Q: What does DFT (PBEsol) give for an ultrathin sheet of ordered Sb2Se2.5S0.5 (+0.8% uniaxial strain in its plane, at right angles to a shortest lattice vector)?
A: The conduction band minimum below the vacuum level is 4.75 eV.

Task: estimate the PBE+D3(BJ) result for orthorhombic AlB5N6 (Amm2) (at 3 GPa) (remark: doubtful).
Answer: hole effective mass mh* harmonically averaged over directions 1.121 m0

Task: estimate the DFT (PBEsol) result for tetragonal MoCSi (I4mm) (+1% biaxial strain in the (001) plane).
Answer: atomic volume 11.6 Å3/atom

Q: What does GFN1-xTB (tight binding) give for rhombohedral ordered AlP0.5As0.5 (R3m) (-2.4% biaxial strain in the (0001) plane)?
A: The E_strain is 12.06 meV/atom and the mean in-plane stress σ∥ (positive = tensile) is -3.893 GPa.

Q: What does SevenNet-0+D3(BJ) (machine-learned potential) give for rhombohedral ordered Sc0.8Al0.2N (R-3m)?
A: The elastic modulus C44 is 121.8 GPa, the Hill-averaged Poisson ratio is 0.290, the longitudinal sound velocity vl (polycrystalline) is 9.510 km/s, the polycrystalline transverse sound velocity is 5.176 km/s and the Debye characteristic temperature from elastic data is 784.1 K.

Task: estimate the PET-OMAD-S (machine-learned potential) result for rhombohedral VWCN (R3m).
Answer: atomic volume 9.5 Å3/atom

Q: What does LDA+U give for MnPS3 (C2/m) (+1% biaxial strain in the (001) plane)?
A: The magnetic moment per atom is 0.00 μB per atom.

Q: What does PET-OMAD-S (machine-learned potential) give for Sc6SnB2Sb (P4/mmm)?
A: The E_f is -0.67 eV per atom.

Task: estimate the DFT (PBEsol) result for orthorhombic GeZrO4 (Cmmm) (-1% uniaxial strain along [010]).
Answer: a 6.531 Å, lattice parameter b 6.612 Å, unit cell dimension c 3.068 Å, crystallographic density Dx 5.712 g/cm³, mean distance to the closest neighbouring atom 1.940 Å and shortest Ge–neighbor distance in the first coordination shell 1.888 Å

Q: What does r2SCAN meta-GGA give for cubic Sc2O3 (Ia-3)?
A: The electron effective mass m* is 1.15 m0.

Task: estimate the PET-MAD-S 1.6 (machine-learned potential) result for tetragonal ordered AlP0.25Sb0.75 (P-4m2) (+3% shear strain between [001] and [110]).
Answer: min. optical phonon freq. at Γ (imag. as negative) 60.84 cm⁻¹

Q: What does DFT-LDA give for orthorhombic NbZrGe2O8 (Pmm2) (remark: doubtful: it includes the strain energy of another functional's geometry)?
A: The E_f is -2.53 eV per atom.

Task: estimate the DFT (PBE) result for tetragonal LaOCl (+3% biaxial strain in the (100) plane) (remark: without LO-TO splitting).
Answer: highest phonon wavenumber at q = 0 (without LO–TO splitting) 444 cm⁻¹

Q: What does DFT (PBEsol) give for ZB GaAs (+1% biaxial strain in the (110) plane)?
A: The crystallographic density Dx is 5.219 g/cm³, the mean distance to the closest neighbouring atom is 2.458 Å, the shortest As–neighbor distance in the first coordination shell is 2.458 Å, the maximum first-shell As–neighbour separation r_max is 2.469 Å and the relative change in the (110) interplanar spacing is -0.518 %.
When unstrained GaAs (F-43m) is measured, the density is 5.3161 g/cm³ (298 K, given as specific gravity).

Task: estimate the PET-MAD-S 1.6+D3(BJ) (machine-learned potential) result for tetragonal HfGeZrTiO8 (I-4) (+0.8% biaxial strain in the (001) plane).
Answer: atomic volume 10.6 Å3/atom

Q: What does SevenNet-l3i5 (machine-learned potential) give for rhombohedral LaFeO3 (R-3c) (at 12 GPa)?
A: The atomic volume is 11.7 Å3/atom.
Experiment gives LaFeO3 (Pnma) at ambient pressure a volume of 12.11 Å³/atom (diffraction).

Q: What does DFT-LDA give for tetragonal Rb2HgF4 (I4/mmm)?
A: The E_f is -2.35 eV per atom.

Q: What does SCAN give for rhombohedral Hg2BiBr (R3m)?
A: The electronic density of states near the Fermi level (within about 0.2 eV) is 0.168 states/eV per atom and the average Fermi velocity is 3.482 10⁵ m/s.

Q: What does PET-OMat-S (machine-learned potential) give for SnSiO4 (F-43m) (at 5 GPa)?
A: The atomic volume is 21.8 Å3/atom.

Q: What does PET-OMAD-S (machine-learned potential) give for tetragonal Ca2ZnH6 (I4/mmm)?
A: The atomic volume is 9.6 Å3/atom.

Task: estimate the rev-vdW-DF2 result for orthorhombic ordered TlCl0.5I0.5 (Amm2).
Answer: maximum first-shell I–neighbour separation r_max 3.717 Å

Q: What does DFT (PBEsol) give for cubic Sc3TiN4 (Pm-3m) (+1% uniaxial strain along [111])?
A: The E_strain is 1.411 meV/atom and the σ (uniaxial, tension positive) is 4.264 GPa.

Task: estimate the r2SCAN meta-GGA result for Ca3PBi (P-6m2).
Answer: E_f -0.95 eV per atom

Q: What does PBE+D3(BJ) give for triclinic InSbTe3 (P-1)?
A: The atomic volume is 30.7 Å3/atom.